First-principles data

Compound & Space group & Case & Method & Remark & Result & measured \\
\hline
hexagonal La$_2$O$_3$ & - & under biaxial strain of +1.5% in the (0001) plane & PBEsol & - & static dielectric constant ε$_0$ 28 & unstrained La2O3 (P-3m1): static permittivity = 30 (approximate value) \\
GeBi$_2$S$_2$Te$_2$ & Imm2, no. 44 & under 6 GPa pressure & PET-OMAD-S (machine-learned potential) & - & cell volume per atom 26 Å^3/atom & - \\
InN & P$\bar{6}$m2, no. 187 & starting prototype: WC & r2SCAN+D3(BJ) & doubtful: it includes the strain energy of another functional's geometry & total energy per atom referenced to the wurtzite (B4) structure 555.9 meV per atom & - \\
B1 YSb & - & - & SevenNet-l3i5 (machine-learned potential) & without LO-TO splitting & highest-frequency Γ mode without LO–TO splitting 121 cm⁻¹ & - \\
CaMnF$_5$ & C2/c, no. 15 & - & r²SCAN & - & net spin moment 0.0 μ_B/atom & - \\
orthorhombic TaZrGe2 & Pmmm, no. 47 & - & PET-MAD-S 1.6 (machine-learned potential) & - & polycrystalline shear modulus in the Voigt-Reuss-Hill approximation 58.55 GPa; Hill Young's modulus E$_H$ 152.7 GPa & - \\
TiO2 & P3221 & - & LDA & - & cell volume per atom 19 Å^3/atom & TiO2 (P42/mnm): volume = 10.41 Å³/atom (diffraction) \\
tetragonal SiS$_2$ & - & +1.5% (001) biaxial strain, out-of-plane dimension fixed & PBE+D3(BJ) & - & lowest optical-branch frequency at the BZ center (negative for an imaginary mode) 127.7 cm⁻¹ & - \\
Ga$_2$AlPAs$_2$ & P3m1, no. 156 & - & PET-OMat-S (machine-learned potential) & - & elastic stiffness c44 36.50 GPa & - \\
WZ GaAs & - & - & rSCAN & - & cell volume per atom 23 Å^3/atom & GaAs (F-43m): volume = 22.59 Å³/atom (diffraction) \\
ordered Hf$_{0.5}$Ti$_{0.5}$O$_2$ & I$\bar{4}$m2, no. 119 & under biaxial strain of -2.4% in the (001) plane & PBE & without LO-TO splitting & highest-frequency Γ mode without LO–TO splitting 711 cm⁻¹ & - \\
ordered Mg$_{0.375}$Zn$_{0.625}$O & Imm2, no. 44 & - & HSE06@PBE & - & theoretical VBM–CBM gap 3.3 eV & - \\
Mn2PAs & Pmc21 & +0.75% biaxial strain in the (001) plane & PBE & - & theoretical VBM–CBM gap 0.0 eV & - \\
ordered Ge$_{0.5}$Si$_{2.5}$N$_4$ & F$\bar{4}$3m, no. 216 & - & HSE06@PBE & - & theoretical VBM–CBM gap 4.8 eV & - \\
Fe$_4$Co$_3$Pt & P4/mmm, no. 123 & - & EAM (force field) & - & cell volume per atom 11 Å^3/atom & - \\
kappa-Al$_2$O$_3$ & - & under biaxial strain of +1.2% in the (010) plane & PBE & - & cell volume per atom 9 Å^3/atom & unstrained Al2O3 (Pna21): volume = 8.97 Å³/atom (diffraction) \\
HfWC & P3m1, no. 156 & - & r²SCAN & - & density of states within about 0.2 eV of the Fermi energy 0.245 states/eV per atom; mean magnitude of the group velocity on the Fermi surface 2.345 10⁵ m/s & - \\
Ti$_4$Ta$_2$CN & P$\bar{3}$m1, no. 164 & - & PET-OMat-S (machine-learned potential) & without LO-TO splitting & highest-frequency Γ mode without LO–TO splitting 640 cm⁻¹ & - \\
spinel Mn2TiO4 & Fd-3m & - & PBEsol & not the ground state & heat of formation -2.1 eV atom⁻¹ & Mn2TiO4 (phase not stated): formation enthalpy = -1750 kJ/mol (298 K) \\
SiO$_2$ & I4/mmm, no. 139 & under uniaxial strain of -2% in the [100] direction & PBEsol & - & cell volume per atom 18 Å^3/atom & unstrained SiO2 (P3221): volume = 13.03 Å³/atom (diffraction) \\
TiRuAl$_2$ & Fm$\bar{3}$m, no. 225 & under 4.5 GPa pressure & PBEsol & - & density of states within about 0.2 eV of the Fermi energy 0.973 states/eV per atom; mean magnitude of the group velocity on the Fermi surface 2.499 10⁵ m/s; degree of spin polarisation around E$_F$ 52.46 % & - \\
Al$_2$Se$_3$ & R3, no. 146 & - & r²SCAN & - & direction-averaged hole mass m$_h$ (harmonic mean) 1.263 m₀ & - \\
LiAlTe$_2$ & I$\bar{4}$2d, no. 122 & - & PBE & - & lowest optical-branch frequency at the BZ center (negative for an imaginary mode) 50.51 cm⁻¹ & - \\
Ti$_3$Ru$_2$Al$_3$ & Pmm2, no. 25 & under uniaxial strain of +1.6% in the [100] direction & r²SCAN & - & net spin moment 0.2 μ_B/atom & - \\